Simulation summary

rhombohedral Mg₄Pt₂PdAu (space group R3̄m, rhombohedral), neutral vacant Mg site (14-fold site), simulation box of 32 atoms by HSE12s -> D(E) averaged from about 0.4 eV below to about 0.4 eV above EF 0.294 states/eV per atom
tetragonal ZrRhAl₅ (space group P4/mmm, tetragonal), neutral vacant Rh site, simulation box of 28 atoms by HSE03 -> D(E) averaged from about 0.4 eV below to about 0.4 eV above EF 0.286 states/eV per atom
monoclinic Ti₃Al₇(110) surface (space group C2/m, monoclinic), film thickness 7.5 Å by SCAN+rVV10 (remark: doubtful: it includes the strain energy of another functional's geometry) -> surface energy σ 2.00 J m⁻²
orthorhombic K₂AuAgO₄(010) surface (space group Amm2, orthorhombic), film thickness 4.3 Å by r²SCAN -> ionization energy 3.86 eV
orthorhombic Ta₂MoN₃ (space group Pmc2₁, orthorhombic) by optPBE-vdW (remark: doubtful: it includes the strain energy of another functional's geometry) -> E_form -0.90 eV per atom
tetragonal Pd₅Au₂Sb(100) surface (space group I4/mmm, tetragonal), film thickness 8.2 Å by PBEsol -> surface energy σ 1.49 J m⁻²
trigonal La₃RhAl₃Sn₂ (space group P31m, trigonal), substitutional Ge impurity at the Sn site, substituted fraction x = 1/6 by PBEsol -> ΔE_sub -0.20 eV
Ag2SnBiTe4 (space group P2/m), neutral Sn vacancy, 32-atom cell by PBEsol -> D(E) averaged from about 0.4 eV below to about 0.4 eV above EF 0.442 states/eV per atom
tetragonal La₂Pt₄AlGe₃ (space group P4̄m2, tetragonal), neutral vacant Pt site (site 3 of 3), simulation box of 30 atoms by r²SCAN -> D(E) averaged from about 0.4 eV below to about 0.4 eV above EF 0.533 states/eV per atom
tetragonal Mg₂SnSiAs₄(100) surface (space group I4̄, tetragonal), film thickness 6.0 Å by HSE06 -> EA 3.74 eV
triclinic CoPt (space group P1̄, triclinic) by r²SCAN -> D(E) averaged from about 0.4 eV below to about 0.4 eV above EF 0.873 states/eV per atom, spin polarisation of the electronic states near the Fermi level -68.39 %, largest on-site spin moment 2.137 Bohr magnetons; vs experimental value: CoPt (P4/mmm): ordered moment 1.7 μB (powder, for Co, neutron diffraction)
monoclinic Ag₃Sc₂AlO₆ (space group C2/m, monoclinic) by LDA -> atomic volume 12.3 A^3/atom
alpha-copper(II) orthovanadate, substitutional B impurity at the Cu site (5-fold site), substituted fraction x = 1/6 by HSE06 -> calculated HOMO-LUMO gap 0.696 eV, M_tot per cell 4 Bohr magnetons, largest on-site spin moment 0.754 Bohr magnetons
orthorhombic La₂TiIr₃Si₄ (space group C222, orthorhombic), substitutional As impurity at the Si site (site 2 of 3), substituted fraction x = 1/12 by vdW-DF2 -> D(E) averaged from about 0.4 eV below to about 0.4 eV above EF 0.695 states/eV per atom
beta′-molybdenum(VI) oxide, substitutional In impurity at the Mo site (site 1 of 2), substituted fraction x = 1/8 by DD-RSH-CAM -> calculated HOMO-LUMO gap 1.673 eV, largest on-site spin moment 0.808 Bohr magnetons
tetragonal TiCoAgAl(110) surface (space group P4mm, tetragonal), film thickness 8.0 Å by PBEsol -> work function Φ 4.29 eV
hexagonal Hf₂ZrNbN₄(112̄0) surface (space group P6̄m2, hexagonal), film thickness 7.7 Å by PET-MAD-S 1.6 (machine-learned potential) -> surface energy σ 2.75 J m⁻²
monoclinic BeCuGaSe₃ (space group Cm, monoclinic) by PBEsol+U -> effective mass of electrons 0.13 m_0
Pt5Se8Te2 (space group P3m1), Sb substituting for Se (site 5 of 8), 1 in 24 by r2SCAN+D3(BJ)+SOC -> D(E) averaged from about 0.4 eV below to about 0.4 eV above EF 0.275 states/eV per atom
orthorhombic In₂Ga₂Te₃S (space group Fmm2, orthorhombic) by r²SCAN -> E_form -0.42 eV per atom
tetragonal sodium aluminum hydride (NaAlH₄) (space group I4₁/a, tetragonal), (101) face, film thickness 9.0 Å by WC (remark: doubtful: it includes the strain energy of another functional's geometry) -> surface energy σ 0.26 J m⁻²
tetragonal PtIn₅ (space group I4/mcm, tetragonal), neutral vacant Pt site, simulation box of 24 atoms by r²SCAN -> mean outward displacement of first-shell atoms from the defect site -0.050 Å, largest atomic shift in the host crystal 0.102 Å
spinel nickel germanate, substitutional Sn impurity at the Ni site, dopant: Sn, 6.25% by LDA -> M_tot per cell 28.07 Bohr magnetons, largest on-site spin moment 1.489 Bohr magnetons
cubic TiRhCoZn(110) surface (space group F4̄3m, cubic), film thickness 6.2 Å by HISS -> D(E) averaged from about 0.2 eV below to about 0.2 eV above EF 0.496 states/eV per atom
trigonal CrTiHfN₃ (space group P3m1, trigonal) by PBEsol+DMFT (remark: not the ground state) -> maximum PM-phase persistent d-shell moment 2.397 Bohr magnetons, maximum short-time (τ = 0) d-shell moment 2.741 Bohr magnetons
α-dicobalt silicide, substitutional Fe impurity at the Si site, substituted fraction x = 1/8 by PBEsol -> ΔE_sub 2.01 eV
rhombohedral TaNb₅Al₇ (space group R3m, rhombohedral) by PBEsol -> E_form -0.30 eV per atom
tetragonal Zr₂FeIn (space group P4/mmm, tetragonal) by rMS-RPBEl -> D(E) averaged from about 0.2 eV below to about 0.2 eV above EF 0.616 states/eV per atom, spin polarisation of the electronic states near the Fermi level 23.53 %, largest on-site spin moment 1.414 Bohr magnetons
ScBiSe3 (space group P21/m), (010) surface, 3.9 Å film by WC -> calculated smallest direct gap 1.697 eV
tetragonal Ag₂CdSiTe₄(100) surface (space group I4̄2m, tetragonal), film thickness 15.7 Å by r²SCAN -> surface energy σ 0.46 J m⁻²
rhombohedral PbSnTe₂(112̄0) surface (space group R3m, rhombohedral), film thickness 4.4 Å by r²SCAN -> EA 3.95 eV
tetragonal Sr₂MnCu₃As₄ (space group P4̄m2, tetragonal), substitutional Si impurity at the As site (site 2 of 3), substituted fraction x = 1/16 by r²SCAN (remark: not the ground state) -> D(E) averaged from about 0.4 eV below to about 0.4 eV above EF 0.208 states/eV per atom, spin polarisation of the electronic states near the Fermi level 16.46 %, M_tot per cell 19.31 Bohr magnetons, largest on-site spin moment 4.242 Bohr magnetons